At the r2SCAN+U level, Ag2MgMnO4 (P2/m) shows a bulk modulus of 143 GPa.
At the DFT-r2SCAN level, a (10$\bar{1}$0)-oriented surface of Ti$_2$ZnC MAX phase shows a surface energy of 1.7 J/m2.
According to r2SCAN+U, a (02$\bar{2}$7)-oriented surface of 12R-Cs$_2$NaFeF$_6$ has a surface energy of 0.4 J/m2.
According to the study of a molecule's splitting in DFT (r2SCAN, on a path from the gas that only a learned potential relaxed), a (11$\bar{2}$1)-oriented surface of TmMgIn (P$\bar{6}$2m) (remark: on the MgIn side of (11−21)) has a barrier to splitting gaseous H2 in r2SCAN of 0 eV.
At the r2SCANh level, BaInBi (P3m1) shows a computed least direct gap of 0.87 eV, a density of 6.73 g/cm³ and an energy above competing phases of 54 meV/atom.
According to DFT-PBEsol, Ca$_{16}$Sn$_{15}$SiO$_{48}$ (P$\bar{1}$) has a shear modulus of 83 GPa and a Young's modulus of 212 GPa.
At the DFT-r2SCAN level, interstitial V in PtN2 (Pa-3) shows a volume that one added V atom takes up of 25.7 Å³ and a change of the cell's net moment with one V atom added of 1.6 μB.
At the DFT-r2SCAN level, MgTi (Cmme) shows an elongation of the equilibrium shape of 1, a flatness of the equilibrium shape of 1.263, a share of the equilibrium shape on its main form of face of 26 %, a mean surface energy of the equilibrium shape of 1.36 J/m², a formation energy of a 5 nm particle of 0.241 eV per atom and a sphericity of the equilibrium shape of 0.93.
At the r2SCAN+U+rVV10 level, triclinic CuWO4 (P-1) shows a largest atomic moment of 0.74 μB, a magnetisation of 0.00 T and a lead of parallel spins over the best other order of -9 meV per magnetic atom. In the lab, it shows an ordered moment of 0.67 μB (triclinic cuproscheelite, for Cu).
At the r2SCAN+rVV10 level, Cu$_8$Mg$_{16}$In$_7$TaSe$_{32}$ (P1) (remark: the magnetic order is undecided) shows a largest atomic moment of 0.96 μB, a magnetisation of 0.01 T and a lead of parallel spins over the best other order of 0.0 meV per magnetic atom.
According to DFT-r2SCAN, a (10$\bar{1}$1)-oriented surface of Zn$_{18}$W$_{17}$MoN$_{36}$ (P$\bar{6}$m2) (remark: may be polar) has a surface energy of 2.3 J/m2.
At the DFT-r2SCAN level, Co$_4$OsAl (C2/m) shows a magnetic moment of 1.3 μB/atom.
At the DFT-HSE06 level, hexagonal antiperovskite NaBa$_3$N shows a computed band gap of 0.0 eV. In the lab, it shows a band gap of 0 eV (metallic, no gap).
At the DFT-r2SCAN level, a (0001)-oriented surface of rhombohedral BiAlO$_3$ (R3c) shows a surface energy of 1.1 J/m2.
At the r2SCAN+rVV10 level, CaYRh$_2$ (P4/mmm) shows a formation energy of -0.6 eV/atom.
At the r2SCAN+D4 level, HfTa2Te6 (C2/m) shows a magnetic moment of 0.0 μB/atom.